Calculated properties

r²SCAN run on ThLiH4 (P4/mmm) finished: E_f = -0.40 eV/atom
PBE run on LiTe2 (Pa-3) finished: E_f = -0.35 eV/atom
r²SCAN run on Na2SrSnS4 (Fmm2) finished: E_f = -1.35 eV/atom
r²SCAN run on TaAs (I4_1md) finished: E_f = -0.63 eV/atom
PBE run on CoCeSi2 (Cmcm) finished: E_f = -0.78 eV/atom
r²SCAN+rVV10 run on NaSr2Sn3 (Cmcm) finished: E_f = -0.64 eV/atom
r²SCAN run on Be2CuCo (P4/mmm) finished: E_f = -0.20 eV/atom
r²SCAN run on Cs2SbO6P (Cmcm) finished: E_f = -2.16 eV/atom
r²SCAN run on BaCdSn (P-62m) finished: E_f = -0.57 eV/atom
r²SCAN+rVV10 run on Rb2GeTeSe2 (C2/m) finished: E_f = -0.94 eV/atom
r²SCAN run on Al4CuSb3Te2 (I-4m2) finished: E_f = -0.33 eV/atom
r²SCAN run on Pa3Tc3Ga8 (Immm) finished: E_f = -0.42 eV/atom
r²SCAN+rVV10 run on WSe2 (C2/m) finished: E_f = -0.52 eV/atom; vs expt.: WSe2 (P63/mmc): formation enthalpy -185.5 kJ/mol (powder, 298.15 K, fluorine combustion calorimetry)
PBEsol run on Cs4PtAu3 (C2/m) finished: E_f = -0.19 eV/atom
PBE run on LiScRhSn (F-43m) finished: E_f = -0.74 eV/atom
r²SCAN+rVV10 run on ScIrGe (Pnma) finished: E_f = -1.04 eV/atom
r²SCAN run on Al5Ag2Li (R-3m) finished: E_f = -0.04 eV/atom
r²SCAN+rVV10 run on Sr2NCl (R-3m) finished: E_f = -1.75 eV/atom
r²SCAN+rVV10 run on CrB-type AlHf (Cmcm) finished: E_f = -0.45 eV/atom; vs expt.: formation enthalpy -79.79 kJ/mol (direct synthesis calorimetry)
r²SCAN run on ZrCs2As2O6 (P-3m1) finished: E_f = -2.17 eV/atom
r²SCAN run on LiZrPtAl (F-43m) finished: E_f = -0.96 eV/atom
r²SCAN run on UB2 (P6/mmm) finished: E_f = -0.60 eV/atom; vs expt.: formation enthalpy -164 kJ/mol (hexagonal)
r²SCAN run on Sn2PbBa (R-3m) finished: E_f = -0.49 eV/atom
r²SCAN run on OsPtO4 (Cmmm) finished: E_f = -0.85 eV/atom